According to Stillinger-Weber (force field), Zn₅S₂Se₂Te (space group No. 160) (-0.8% equibiaxial strain in (0001)) has a volume of 23 Å³ per atom. According to GFN1-xTB (tight binding), TaW2MoSe8 (space group Pmm2) (remark: without LO-TO splitting) has a top optical phonon of 299 cm⁻¹. At the PBE level, ZrVH3 (space group Cmcm) shows a volume of 9 Å³ per atom. In the lab, GaN (P63mc) shows a formation enthalpy of -130 kJ/mol (a quantity whose measured values have been debated). According to r²SCAN+D3(BJ), GaN (space group No. 194) has an energy of formation of -0.1 eV per atom. At the LDA level, LaCo₂As₂ (space group No. 139) (+1.5% equibiaxial strain in (001)) shows a density of states at the Fermi level of 0.579 states/eV per atom, a spin polarisation near the Fermi level of -14.81 %, a largest spin moment on one atom of 0.728 μB and a mean in-plane stress, positive in tension of 2.846 GPa. According to r²SCAN+rVV10, HfZrVN₃ (space group No. 156) (remark: doubtful) has a density of states within about 0.4 eV of the Fermi level of 0.547 states/eV per atom. At the PET-OMat-S (machine-learned potential) level, Hf₂CrMoN₄ (space group No. 99) (remark: not the ground state) shows a bulk modulus of 240 GPa. According to PBEsol, NiAg2Al5 (space group Pmm2) (-1.2% biaxial strain in the (001) plane) has a density of states within about 0.2 eV of the Fermi level of 0.380 states/eV per atom, an energy relative to the unstrained cell of 1.394 meV/atom and a mean in-plane stress, positive in tension of -1.040 GPa. At the PBEsol level, MgZn₂O₃ (space group No. 12) (+0.75% equibiaxial strain in (001)) shows an energy relative to the unstrained cell of 1.028 meV/atom and a mean in-plane stress, positive in tension of 2.516 GPa. At the LDA level, GaSbP₂ (space group No. 156) (using the GaAlP₂ cell parameters) shows a density of states within about 0.2 eV of the Fermi level of 0.431 states/eV per atom. At the LDA level, SrCaVO₄ (space group No. 107) shows an energy of formation of -3.2 eV per atom. According to PBE, MnFe₂Pd₃ (space group No. 123) has a density of states within about 0.2 eV of the Fermi level of 0.725 states/eV per atom, a spin polarisation near the Fermi level of -61.10 % and a largest spin moment on one atom of 3.800 μB. According to PBE, orthorhombic NiGe (space group Pnma) has a density of states within about 0.4 eV of the Fermi level of 0.342 states/eV per atom. According to rev-vdW-DF2, CaZnGeSb₂ (space group No. 187) (using the CaZnGeAs₂ cell parameters) has a density of states within about 0.2 eV of the Fermi level of 0.339 states/eV per atom. At the revPBE level, MgVPI (space group No. 123) (remark: doubtful) shows a density of states within about 0.4 eV of the Fermi level of 0.619 states/eV per atom. At the PET-MAD-S 1.6 (machine-learned potential) level, NaLaAl₂Ge₂ (space group No. 25) shows a shear modulus (Hill average) of 33.71 GPa and a Young's modulus (Hill average) of 83.72 GPa. According to PET-OMAD-S (machine-learned potential), Li₂TaAsO₆ (space group No. 83) has a bulk modulus of 169 GPa. At the SCAN level, a sheet of MnNi2Cl6 shows a largest spin moment on one atom of 4.508 μB. At the r2SCAN level, MoRe (space group No. 166) (remark: doubtful: it includes the strain energy of another functional's geometry) shows an energy of formation of 0.2 eV per atom. According to PET-OMat-S (machine-learned potential), skutterudite-type NiSb₃ has a lowest optical phonon at the zone centre (negative if imaginary) of 60.16 cm⁻¹. At the PBEsol level, Ti₄CN₃ (space group No. 166) (-1.5% equibiaxial strain in (0001)) shows a lattice constant a of 2.943 Å, a lattice constant c of 29.61 Å, a density of 5.505 g/cm³, a mean distance to the nearest neighbour of 2.093 Å, a shortest distance from N to its first shell of neighbours of 2.088 Å and a longest distance from N to its first shell of neighbours of 2.120 Å. According to r2SCAN, VNbO₄ (space group No. 65) (+3% equibiaxial strain in (001)) has a volume of 12 Å³ per atom. According to GLLB-SC, Mg₆SnZnSe₈ (space group No. 12) has a hole mass (harmonic mean over directions) of 0.624 m_e. At the PBE level, Co₃Fe (space group No. 12) shows a density of states within about 0.2 eV of the Fermi level of 0.920 states/eV per atom, a mean Fermi velocity of 3.072 10⁵ m/s, a spin polarisation near the Fermi level of -66.03 % and a largest spin moment on one atom of 2.559 μB. According to GFN1-xTB (tight binding), In₄PAs₃ (space group No. 160) has a bulk modulus of 56 GPa. At the PBEsol level, YSc4N5 (space group I4/m) (+1% biaxial strain in the (110) plane) shows a lattice constant c of 4.612 Å, a density of 4.694 g/cm³, a mean distance to the nearest neighbour of 2.215 Å, a shortest distance from Sc to its first shell of neighbours of 2.187 Å, a longest distance from Sc to its first shell of neighbours of 2.310 Å and a strain normal to the (110) plane of -0.480 %. According to PBEsol, Ti2Au3In3 (space group Amm2) (at 4.5 GPa) has a volume of 18 Å³ per atom. According to PET-MAD-S 1.6 (machine-learned potential), MgInS₂I (space group No. 10) (remark: without LO-TO splitting) has a top optical phonon of 354 cm⁻¹. According to PBEsol, Sn₂CGe (space group No. 25) (pressurized to 3 GPa) has a lattice constant a of 3.210 Å, a lattice constant b of 4.278 Å, a lattice constant c of 5.929 Å, a density of 6.568 g/cm³, a mean distance to the nearest neighbour of 2.209 Å and a shortest distance from C to its first shell of neighbours of 1.965 Å. At the rev-vdW-DF2 level, GeSn2ZnO4 (space group P4mm) shows an energy of formation of -1.3 eV per atom. In the lab, CdMnTe2 (alloy, F-43m) shows a band gap of 2.2 eV (293 K, optical absorption edge). According to r2SCAN, CdMnTe₂ (space group No. 8) has a calculated band gap of 1.6 eV. At the HSE06 level, Sn₂GeSiO₈ (space group No. 65) (+4.5% equibiaxial strain in (001)) shows a calculated band gap of 2.4 eV.